DFT results

* SrAs₂O₆ in P3̄1m, No. 162: r2SCAN theoretical least direct gap 4.68 eV
* BaSrPtAg in Pmmn: PBE formation energy -0.55 eV/atom
* (101)-oriented Cd₂GeS₄ surface in I4̄2m, No. 121: HSE06, with the vacuum from r2SCAN+rVV10 ionisation energy by HSE06 7.19 eV, electron affinity by HSE06 at the most stable face 3.98 eV
* Ga2Al2C3 in F-43m: r2SCAN volume 11.5 Å³/atom
* sodium orthophosphate in R3c, No. 161, element: Na, temperature: 800, vacancies: 2: PET-MAD, by classical dynamics (remark: an upper limit) log10 of Na's tracer diffusion coefficient (or its upper limit) at 800 K with 2% of its sites empty, in dynamics under a universal potential -5.57 cm²/s, log10 of Na's ionic conductivity (or its upper limit) at 800 K with 2% of its sites empty, in dynamics under a universal potential -0.49 S/cm
* silver monochloride in P6₃/mmc, No. 194: r2SCAN+rVV10 density 5.66 g/cm³, energy above competing phases 9 meV/atom, cohesive energy 2.91 eV/atom; vs expt.: AgCl (Fm-3m): density 5.56 g/cm³ (single crystal, 293 K); AgCl (NaCl type, Fm-3m): cohesive energy 127.5 kcal/mol
* ZnSe with 10^17.05 lithium dopant atoms per cubic centimetre, synthesized at 720 °C with the anion share set to 1: HSE (33% exact exchange) acceptor level 0.0820 eV
* (001)-oriented ThCo₂GeAs surface in I4mm, No. 107: RPBE (remark: on the Th side of (001), nearest to Ge and Th) barrier to splitting gaseous N2 in RPBE 0.35 eV, barrier to splitting adsorbed N2 in RPBE 0.90 eV, transition-state energy for splitting N2 in RPBE 0.35 eV
* cubic perovskite AgZnF₃: r2SCAN+rVV10 density 6.14 g/cm³, energy above competing phases 36 meV/atom, cohesive energy 3.52 eV/atom
* (0001)-oriented HfSnGeS₆ surface in P312, No. 149: HSE06, with the vacuum from r2SCAN+rVV10 ionisation energy by HSE06 7.16 eV, electron affinity by HSE06 at the most stable face 5.71 eV
* ballistically displaced In in InP subjected to −2.5% strain: PBEsol with the dimer method barrier against return 0.588 eV
* LiCdPO4 in I-4: r2SCAN+U, scaled to measurement energy of Mn²⁺'s emission from r2SCAN+U 2.37 eV
* Ca₂P₂Se₆ in P2₁/c, No. 14: r2SCAN volume 25.3 Å³/atom; vs expt.: volume 24.90 Å³/atom (diffraction)
* MoS₃Cl in C2, No. 5: r2SCAN electronic permittivity by r2SCAN 9.85
* HfTiN2 in P63/mmc: r2SCAN volume 10.5 Å³/atom
* +1.5% strained Pt₃Au/Ru(0001) surface at 120 °C: RPBE energies in a Boltzmann average over cells with 0 to 3 CO CO coverage 0.083 ML
* PbTi₂SnO₆ in P1̄, No. 2, compare: mixture: BEEF-vdW formation energy in BEEF-vdW -2.350 eV per atom, spread of the formation energy over BEEF-vdW's ensemble 0.232 eV per atom, spread of the energy above the mixture of its competing phases 31 meV per atom, share of the ensemble in which it lies below the mixture of its competing phases 92 %
* NbN on nitride planes Al·Al·Al·Al·Ga·Al·Al·Ga·Al·Al·Ga·Al on GaN at −0.3% strain, In in channel plane 3: PBE (remark: planes in order from the GaN) sheet density 18.2 10¹²/cm², mean barrier height 1.42 eV, least buckling of a nitride plane 0.57 Å, depth of the electron gas 5.88 Å, subband splitting 0.968 eV
* Y₂MgSe₄ in Fd3̄m, No. 227: r2SCAN density 4.37 g/cm³, energy above competing phases 2 meV/atom, cohesive energy 4.85 eV/atom
* KAcO₂ in R3̄m, No. 166: HSE06 theoretical band gap 4.55 eV
* Pt₃B₁₂S₈ in R3̄m, No. 166: r2SCAN shear modulus 62 GPa, Young's modulus 158 GPa
* 2H-zinc monosulfide: the study of doping limits (r2SCAN, against HSE06's band edges) p-type doping limit above the valence-band top -0.42 eV, n-type doping limit below the conduction-band bottom 0.22 eV
* Ba2ScRh3 in R-3m: r2SCAN net magnetic moment 0.00 μB/atom
* LaIr4B4 in P42/n: PBEsol volume 12.9 Å³/atom; vs expt.: volume 12.99 Å³/atom (diffraction)
* ZrNi₂P₂ in P3̄m1, No. 164: r2SCAN volume 14.3 Å³/atom
* TlAlCr₂O₈ in C2/m, No. 12: r2SCAN, of the electrons alone, at long wavelengths refractive index 1.925, birefringence 0.117
* tungstia in I4̄2d, No. 122: HSE06 theoretical least direct gap 4.61 eV; vs expt.: WO3 (P21/c): smallest direct gap 3.5 eV (direct optical gap, photoelectrochemical)
* (001)-oriented LaNiGe surface in P4/nmm, No. 129, nonmagnetic calculation: r2SCAN work function 2.03 eV
* Li₄TiS₄ in I222, No. 23: r2SCAN+rVV10 volume 19.4 Å³/atom
* ThRu3C in Pm-3m, (111) surface: r2SCAN surface energy 2.09 J/m2
* B1 scandium(III) nitride: r2SCAN density 4.30 g/cm³, cohesive energy 6.59 eV/atom; vs expt.: density 4.21 g/cm³ (B1), cohesive energy 6.7 eV per atom (rock-salt)
* RhCu2Be2 in P4/mmm, (001) surface: RPBE adsorption energy of H by RPBE 0.05 eV